Computed values

| Crystal | Space group | Case | Method | Result | lab value |
|---|---|---|---|---|---|
| Ge4 Hf3 Sc2 | P2₁/c, No. 14 | - | r2SCAN meta-GGA | mass density 8.82 g cm⁻³; formation energy with respect to competing phases -4 meV per atom; cohesion energy 5.57 eV/atom; electronic density of states at the Fermi level N(EF) 0.57 per eV per atom | - |
| (312̄) K4 O4 Sn1 surface | P1̄, No. 2 | - | r2SCAN meta-GGA | γ_surf 0.43 J m⁻² | - |
| N2 O1 Zr6 | P3̄1m, No. 162 | spin-orbit: if heavy | r2SCAN meta-GGA | ρph(300 K) along the best-conducting direction (r2SCAN, SOC-corrected where applicable) 123.58 uOhm cm; resistivity anisotropy ρ_max/ρ_min (r2SCAN, with any spin-orbit correction) 1.20; Ziman resistivity ρe-ph at T = 77 K 16.08 uOhm cm; phonon-limited TCR at room temperature (r2SCAN, including any SOC correction) 0.400 % per K; Drude relaxation time at room temperature (r2SCAN, with any spin-orbit correction) 6.4 fs; unscreened free-carrier plasma energy (r2SCAN meta-GGA, any SOC correction included) 2.34 eV | - |
| sulvanite-type Cu₃NbS₄ | - | temperature: 300, mass of: Cu, mass: 16.0 | Boltzmann equation in r²SCAN, with Cu's mass set to 16 | directionally averaged κL at room temperature from the r2SCAN phonon BTE with one element's mass altered 7.98 W/(m·K); lattice thermal conductivity along the most conductive direction at room temperature (BTE, r2SCAN, atomic mass of one element changed) 7.98 W/(m·K); lattice thermal conductivity along the least conductive direction at room temperature (BTE, r2SCAN, one element's atomic mass modified) 7.98 W/(m·K); r2SCAN-BTE phonon thermal conductivity anisotropy factor (highest/lowest direction) at room temperature after changing the atomic mass of one element 1.00; isotopically pure average lattice thermal conductivity at room temperature (r2SCAN, BTE, one element's mass changed) 8.01 W/(m·K); average frequency-normalised phonon broadening at room temperature from Boltzmann transport in r2SCAN with a modified mass for one element 2.55 % | - |
| KCuZrTe3 | P21/m | - | r2SCAN meta-GGA | total magnetic moment per atom 0.00 μ_B/atom | - |
| (501) V-phase Ti₄Ni₄Si₇ surface | - | treated as non-magnetic | r2SCAN meta-GGA | work function Φ 4.42 eV | - |
| Li6 Sn3 Tl1 | P2₁/m, No. 11 | - | r²SCAN, from the Fermi surface | mean plasma frequency 3.36 eV | - |
| Ru1 Si1 Ta1 | Ima2, No. 46 | - | r2SCAN meta-GGA | computed Eg 0.00 eV | band gap 0 eV (a metal, no gap) |
| chekhovichite (Bi₂Te₃O₈(TeO₃)) | - | - | r²SCAN+rVV10 | enthalpy of formation -1.24 eV/atom | - |
| B2 Ir3 Nd1 | P6/mmm, No. 191 | - | DFT (PBEsol) | mass density 15.23 g cm⁻³; formation energy with respect to competing phases 9 meV per atom; electronic density of states at the Fermi level N(EF) 0.42 per eV per atom | - |
| As1 Bi12 O20 | I23, No. 197 | - | r²SCAN, intrinsic part, bands filled at 300 K | collinear spin Hall conductivity from r2SCAN with spins parallel to the spin current 6 ħ/e S/cm; σSH (r2SCAN) 69 ħ/e S/cm | - |
| Al1 Se1 | R3m, No. 160 | - | G₀W₀@r²SCAN (with r²SCAN's spin-orbit coupling added) | computed smallest direct gap from G0W0 with spin-orbit coupling 3.49 eV; computed direct QP gap minus fundamental QP gap (G_0W_0, SOC included) 1.08 eV | - |
| Sr5Al5Sn | P-6m2 | (0001) surface | r2SCAN meta-GGA | γ_surf 0.61 J m⁻² | - |
| NiUO4 | Imma | - | r²SCAN+U | enthalpy of formation -2.66 eV/atom | - |
| (103) Ti1 W3 surface | Immm, No. 71 | - | r2SCAN meta-GGA | work function Φ 3.90 eV | - |
| (111̄) Lu1 O4 Y1 surface | Cm, No. 8 | - | r²SCAN+rVV10 | γ_surf 1.21 J m⁻² | - |